DFT results

monoclinic Bi₃FeMo₂O₁₂ in C2/c, no. 15, at the r2SCAN+U geometry / HSE (remark: on the structure from r²SCAN+U) / ε_inf 5.10
karrooite (MgTi₂O₅) in Cmcm, no. 63 / r2SCAN+D4 / elastic constant C33 273 GPa / elastic constant C44 83.9 GPa / elastic constant C66 55.3 GPa
cubic CeIn₃ in Pm-3m, no. 221 / revTPSS / unit-cell parameter a 4.621 Å; vs experiment: a = 4.689 Å
Nb2SnC MAX phase in P63/mmc / revPBE / formation enthalpy -0.42 eV per atom
orthorhombic CaZn₂ in Imma, no. 74 / OFR2 / bulk modulus B 53 GPa
Na₂SO₄-V, r2SCAN-optimized structure / r2SCAN with independent particles and G0W0's gap, at long wavelengths / refractive index 1.46 / birefringence 0.0103; vs experiment: refractive index 1.477 (at 589 nm, 293 K), size of the birefringence 0.013 (thenardite)
L12 LuPt3 in Pm-3m / rVV10 / unit-cell parameter a 4.127 Å; vs experiment: a = 4.027 Å (diffraction)
rock-salt PbS / SCAN / unit-cell parameter a 5.955 Å; vs experiment: a = 5.92 Å (galena)
monoclinic Ni₃Sn₄ in C2/m, no. 12 / rev-vdW-DF2 / formation enthalpy -0.24 eV per atom; vs experiment: formation enthalpy -168 kJ/mol, or -0.249 eV per atom
cubic GdRh in Pm-3m, no. 221 / r2SCAN+D4 / formation enthalpy -0.77 eV per atom; vs experiment: formation enthalpy -140 kJ/mol, or -0.75 eV/atom (298 K, high temperature calorimetry)
beta-GaS, geometry optimized at the r²SCAN+rVV10 level / HISS / calculated minimum direct band gap 3.26 eV; vs experiment: smallest direct gap 3.1 eV (hexagonal layered)
cubic ZrB₁₂ in Fm-3m, no. 225 / r²SCAN / unit-cell parameter a 7.392 Å; vs experiment: a = 7.407 Å (cubic UB12 type, single crystal, X-ray diffraction)